Computed values

* NaAgClBr (R3m), +1% biaxial strain in the (0001) plane: PBE theoretical direct band gap 2.276 eV
* Ba3Mo2O7 (I4/mmm): PBE electronic density of states near the Fermi level (within about 0.4 eV) 0.371 states/eV per atom
* Ni2PdPt3Fe2 (Pmm2), -2.4% axial strain in the [001] direction: PBE net spin moment 1.16 Bohr magnetons per atom
* In3Sc2YN6 (P3m1), biaxially strained by +1% in the (0001) plane: PBEsol theoretical direct band gap 1.492 eV
* Sn2NbS4Se2 (P3m1): PBE+D3(BJ) heat of formation -0.62 eV/atom
* Co2OS (P-4m2), moments aligned ferromagnetically: r2SCAN (remark: doubtful: it includes the strain energy of another functional's geometry) heat of formation -0.47 eV/atom
* TiNaSSe (Pmm2), biaxially strained by +1% in the (001) plane: LDA V/N 24.9 Å3/atom
* FeIrMn6N2 (Fm-3m): PBE net spin moment 0.51 Bohr magnetons per atom
* Al3Cu3MoW (Pmm2), -1.6% axial strain in the [100] direction: LDA electronic density of states near the Fermi level (within about 0.2 eV) 0.522 states/eV per atom
* Mo2WTaSe8 (Pmm2), biaxially strained by +0.75% in the (010) plane: r2SCAN+D3(BJ) V/N 21.1 Å3/atom
* Sr2MgTeO6 (P4/mmm): HSE03 theoretical E_gap 0.15 eV
* CdMnO2 (R-3m), +1.5% biaxial strain in the (0001) plane: revPBE (remark: not the ground state) net spin moment 1.24 Bohr magnetons per atom
* alpha-GaPO4 (P3_121), biaxially strained by +3.6% in the (0001) plane: GLLB-SC theoretical E_gap 8.08 eV; vs measured: unstrained GaPO4 (P3121): band gap = 7.1 eV
* WInO3 (Pm-3m), -1.5% axial strain in the [001] direction: PBEsol V/N 12.3 Å3/atom
* HgSO4 (Pmn2_1): PBE V/N 14.0 Å3/atom; vs measured: volume = 12.59 Å³/atom (diffraction)
* Cd3SSe2 (I4/mmm): PBEsol V/N 21.6 Å3/atom